First-principles data

formula  space group  theory  remark  top optical phonon [cm-1]  experimental value
LaAsS3  P21/m  r2SCANh  without LO-TO splitting  415  -
rhombohedral Ba4HfTi3O12  R3m  DFT (r2SCAN)  without LO-TO splitting  795  -
Zn8Zr7TiN16  Pm  DFT (r2SCAN)  without LO-TO splitting  742  -
trigonal Ni3Pt3Rh4Ir2O18  P3  r2SCAN+U  without LO-TO splitting  627  -
orthorhombic Zn2Si5O12  P2_12_12_1  DFT (r2SCAN)  without LO-TO splitting  1231  -
tetragonal Ge2Si  P4_32_12  r2SCANh  without LO-TO splitting  413  -
SrBeAl(BO3)2F  R3  DFT (r2SCAN)  without LO-TO splitting  1292  -
orthorhombic Na3Ag2AuS3  Cmcm  r2SCANh  without LO-TO splitting  342  -
orthorhombic Y2BeO4  Pnma  DFT (r2SCAN)  without LO-TO splitting  1083  -
rhombohedral PbTiO3  R3m  r2SCANh  without LO-TO splitting  595  PbTiO3 (tetragonal, P4mm): highest zone-centre phonon = 794 cm⁻¹ (single crystal, A1(LO3) mode, Raman)
AcZrNbO6  P-31c  PBE0  without LO-TO splitting  735  -
orthorhombic BaZnSnS4  Ama2  r2SCAN+rVV10  without LO-TO splitting  391  -
cubic CsReO4  P2_13  PBE0  without LO-TO splitting  1035  -
rhombohedral KNbO3  -  DFT (r2SCAN)  without LO-TO splitting  591  highest zone-centre phonon = 600 cm⁻¹ (A1(TO) frequency)
delafossite CuScO2  R-3m  r2SCANh  without LO-TO splitting  710  -
LiGaTi2O6  C2/m  DFT-PBEsol  without LO-TO splitting  705  -
triclinic CsZr2Ti3NbO13  P-1  r2SCANh  without LO-TO splitting  966  -
orthorhombic HBO2  Pna2_1  DFT (r2SCAN)  without LO-TO splitting  3550  -
monoclinic SrGa4ThN6  Cm  DFT-PBEsol  without LO-TO splitting  743  -
SrS2O6  R-3m  DFT (r2SCAN)  without LO-TO splitting  1254  -
monoclinic ZnSiO3  P2_1  DFT (r2SCAN)  without LO-TO splitting  1149  -
triclinic SnMo4Tc2Se8  P-1  r2SCAN+rVV10  without LO-TO splitting  336  -
monoclinic Al2CrV3O12  C2/m  r2SCAN+U  without LO-TO splitting  971  -
tetragonal Ba3SrNiO5  P4/nmm  r2SCAN+U  without LO-TO splitting  578  -